{"formula": "SnLiSe2", "sg": "P-1", "xc": "HSE06", "computed minimum direct energy gap [eV]": 2.03, "computed band gap including spin-orbit coupling [eV]": 1.93}
{"formula": "zircon VGdO4", "xc": "HSE06", "computed minimum direct energy gap [eV]": 4.52, "computed band gap including spin-orbit coupling [eV]": 4.52}
{"formula": "chalcopyrite ZnSiAs2", "sg": "I-42d", "xc": "HSE06", "computed minimum direct energy gap [eV]": 1.77, "measured": "smallest direct gap = 2.13 eV (chalcopyrite, 298 K)"}
{"formula": "Al3InP4", "sg": "P-43m", "xc": "HSE06", "computed minimum direct energy gap [eV]": 2.40, "computed band gap including spin-orbit coupling [eV]": 2.35}
{"formula": "Bi4Pd4Zr3", "sg": "P-43m", "xc": "r²SCAN", "computed minimum direct energy gap [eV]": 0.96, "computed band gap including spin-orbit coupling [eV]": 0.60}
{"formula": "Mg3Cs2H8", "sg": "C2/m", "xc": "HSE06", "computed minimum direct energy gap [eV]": 4.08, "computed band gap including spin-orbit coupling [eV]": 3.75}
{"formula": "Y3InO6", "sg": "R-3", "xc": "r²SCAN", "computed minimum direct energy gap [eV]": 4.42, "measured": "Y1.5In0.5O3 (alloy, Ia-3): band gap = 4.7 eV (film, UV-vis transmission)"}
{"formula": "chalcopyrite-type SnZnP2", "xc": "r²SCAN", "computed minimum direct energy gap [eV]": 1.25, "measured": "band gap = 1.66 eV (298 K, direct)"}
{"formula": "Ca4OS3", "sg": "Pmn21", "xc": "HSE06", "computed minimum direct energy gap [eV]": 3.90}
{"formula": "Ag2SiO3", "sg": "P212121", "xc": "HSE06", "computed minimum direct energy gap [eV]": 2.02}
{"formula": "CsAlO2", "sg": "Fd-3m", "xc": "r²SCAN", "computed minimum direct energy gap [eV]": 5.37}
{"formula": "Zn2GeS4", "sg": "I-42m", "xc": "HSE06", "computed minimum direct energy gap [eV]": 3.62, "computed band gap including spin-orbit coupling [eV]": 3.60}
{"formula": "In2CaP2", "sg": "P63/mmc", "xc": "HSE06", "computed minimum direct energy gap [eV]": 1.34, "computed band gap including spin-orbit coupling [eV]": 1.16}
{"formula": "Ge4Te3Se", "sg": "P2/c", "xc": "HSE06", "computed minimum direct energy gap [eV]": 0.67, "computed band gap including spin-orbit coupling [eV]": 0.55}
{"formula": "LaMoN3", "sg": "C2/c", "xc": "HSE06", "computed minimum direct energy gap [eV]": 3.11}
{"formula": "ZnNa6Br8", "sg": "Fm-3m", "xc": "HSE06", "computed minimum direct energy gap [eV]": 4.75, "computed band gap including spin-orbit coupling [eV]": 4.63}
{"formula": "SnTi3Y4O14", "sg": "R-3m", "xc": "HSE06", "computed minimum direct energy gap [eV]": 4.79, "computed band gap including spin-orbit coupling [eV]": 4.76}
{"formula": "Cd4TeSe3", "sg": "Pmm2", "xc": "HSE06", "computed minimum direct energy gap [eV]": 1.28, "computed band gap including spin-orbit coupling [eV]": 1.14}
{"formula": "Bi2Ba3TeO9", "sg": "P-3c1", "xc": "HSE06", "computed minimum direct energy gap [eV]": 3.26, "computed band gap including spin-orbit coupling [eV]": 2.22}
{"formula": "CsCl-type CaO", "xc": "HSE06", "computed minimum direct energy gap [eV]": 4.82, "measured": "CaO (Fm-3m): smallest direct gap = 7.08 eV (assigned to Γ though others put the least direct gap at X, at an unstated temperature)"}
{"formula": "ZrTl2O3", "sg": "P21/m", "xc": "HSE06", "computed minimum direct energy gap [eV]": 2.95}
{"formula": "AsTeSe2", "sg": "C2/c", "xc": "HSE06", "computed minimum direct energy gap [eV]": 1.72}
{"formula": "GaLa3O6", "sg": "Cmc21", "xc": "HSE06", "computed minimum direct energy gap [eV]": 5.62, "computed band gap including spin-orbit coupling [eV]": 5.47}
{"formula": "HfRb2Te3O12", "sg": "R-3m", "xc": "HSE06", "computed minimum direct energy gap [eV]": 3.92, "computed band gap including spin-orbit coupling [eV]": 3.45}